Crystal	Space group	Case	Theory	Calculated smallest direct gap [eV]	experimental value
Li2GeO3	Cmc21	(110) surface, 14.3 Å film	HSE06@PBE	5.256	bulk Li2GeO3 (Cmc21): optical gap 6.0 eV
Bi2O2Se	No. 139	(101) surface, 7.4 Å film	HSE06+D3(BJ)	2.597	-